Computed values

CsTh$_2$Pa$_2$As$_5$ [R-3m, No. 166] was studied in PBE, where its net magnetic moment equals 0.00 μB/atom.

Within VASP (HSE06 on PBE+U geometries), Ca in Ga$_{21}$In$_{15}$N$_{36}$ (800 nm thick, doping 4E17 cm-3) is found to have a level above the valence edge of 0.4753 eV, a log10 of the SRH lifetime of -5.83 s and an open-circuit voltage of 1.49 V.

4H-SiC, doped with 10^18.8 cm⁻³ Al, grown at 1950 °C with anion share 0.9 and 10^−1 bar of hydrogen was studied in HSE06 defect energies in mass action (remark: hydrogen from H2 or its compound with the anion, whichever gives it the lower chemical potential), where its log10 of the holes per cm³ equals 17.65, its log10 of the compensating charge per cm³ equals 14.09 and its supersaturation equals -0.976 eV.

Within our DFT code (PBEsol), Ge: the Ge(001) surface with 3 O and 2 H added, structure 0f3954 is found to have an energy from the start of 0.78 eV.

Within PBE, alpha-MoSi$_2$(001) is found to have a surface energy of 2.31 J/m2.

Within r2SCAN+rVV10, BaZnBr$_4$ [Pbcn, No. 60] is found to have a volume of 32.6 Å³/atom.

ScTiN$_2$ [Fd-3m, No. 227] was studied in r2SCAN, where its net magnetic moment equals 0.00 μB/atom.

Within PBE, BiO$_2$ [P-3m1, No. 164] is found to have a net magnetic moment of 0.00 μB/atom.

Within r2SCAN, La$_2$MgPd$_2$ [P4/mbm, No. 127] is found to have a volume of 25.1 Å³/atom.

Within r2SCAN+rVV10, KLaAsCl [P4/mmm, No. 123] is found to have a volume of 29.5 Å³/atom.

K$_2$Cd$_2$O$_3$ [P2$_1$/c, No. 14] was studied in r2SCAN, of the electrons alone, at long wavelengths, where its refractive index equals 2.045 and its birefringence equals 0.084.

HfV$_2$Ga$_4$(101) [I4/mmm, No. 139] was studied in r2SCAN, where its work function equals 4.68 eV.

La$_3$Ge [Pm-3m, No. 221] was studied in PBE, where its formation energy equals -0.39 eV/atom.

Within r2SCAN+rVV10, wurtzite-stannite Ag$_2$HgSnS$_4$ is found to have a formation energy of -0.29 eV/atom.

PbThI$_6$ [P-31c, No. 163] was studied in r2SCAN+rVV10, where its density equals 5.62 g/cm³, its energy above competing phases equals 39 meV/atom and its cohesive energy equals 3.38 eV/atom.

Within PBE, the H$_3$C–Si–O–Si(O)(O)–OH surface dimer under +2% strain is found to have a strain and crowding energy of 0.15 eV per dimer and an ionisation energy of 4.26 eV.

indium-doped GeO$_2$ with a dopant concentration of 10^15 cm⁻³, annealed at 950 °C after growth at 950 °C, an anion share of 1 and a hydrogen partial pressure of 10^0 bar was studied in our DFT code (r2SCAN) (remark: hydrogen from H2 or its compound with the anion, whichever gives it the lower chemical potential), where its acceptor level equals 0.112 eV.

SrGa$_2$S$_4$ [Cccm, No. 66] was studied in r2SCAN, where its formation energy equals -1.36 eV/atom.

SrS$_2$ [C2/c, No. 15] was studied in r2SCAN, where its volume equals 25.7 Å³/atom.

CaCuAs(10-12) [P6$_3$/mmc, No. 194] was studied in r2SCAN, where its ionization energy equals 3.38 eV.

Within r2SCAN+rVV10, NaLu$_2$Os(100) [Fm-3m, No. 225] (another cut) is found to have a surface energy of 1.33 J/m2.

LaPtSi$_2$ [Cmcm, No. 63] was studied in r2SCAN, where its net magnetic moment equals 0.00 μB/atom.

SnGeO$_3$(0001) [R-3, No. 148] was studied in vdW-DF-cx, where its ionization energy equals 5.25 eV.

Within r2SCAN+rVV10, Ba$_3$AsO(100) [Pnma, No. 62] is found to have a surface energy of 0.31 J/m2.

Experimentally, BN (P63/mmc) has a density of 2.27 g/cm³ (hexagonal, ceramic, sintered). Experimentally, BN (hexagonal (layered), P63/mmc) has a smallest direct gap of 6.42 eV (film, 300 K, photocurrent excitation spectroscopy). Within HSE06+D3, BN [P6$_3$/mmc, No. 194] is found to have a calculated least direct gap of 5.51 eV, a density of 2.17 g/cm³ and an energy above competing phases of 41 meV/atom.

In the lab, LaOCl (P4/nmm) shows a density of 5.41 g/cm³. matlockite-type LaOCl was studied in r2SCAN, where its density equals 5.36 g/cm³, its energy above competing phases equals -206 meV/atom and its cohesive energy equals 6.20 eV/atom.

Within PBE0, Li$_2$GeO$_3$ [Cmc2$_1$, No. 36] is found to have a formation energy of -2.04 eV/atom.

α-ThSi$_2$(001) was studied in r2SCAN+rVV10, where its surface energy equals 1.16 J/m2.

Within r2SCAN+rVV10, CuZnBr$_3$ [C222, No. 21] is found to have a volume of 25.6 Å³/atom.

magnesium-doped CuScO$_2$ with a dopant concentration of 10^18 cm⁻³, annealed at 510 °C after growth at 510 °C, an anion share of 0.53, a copper share of 1 and a hydrogen partial pressure of 10^−1.5 bar was studied in HSE06 defect energies in mass-action equilibrium (remark: hydrogen from H2 or its compound with the anion, whichever gives it the lower chemical potential; in holes, at the solubility limit), where its log10 of the doping limit per cm³ equals 17.53.

Within VASP (PBE), CoSi$_2$/Si (type A, 1/3 B in plane 2, doping 2 × 10²⁰ cm⁻³) is found to have a Fermi level's depth in the slab's own bands of 0.00 eV, a log10 of the n-type contact resistivity of -8.78 Ω cm² and a log10 of the p-type contact resistivity of -8.76 Ω cm².

Within r2SCAN, the (001) surface of BaMg2Ge2 [I4/mmm] is found to have a surface energy of 0.72 J/m2.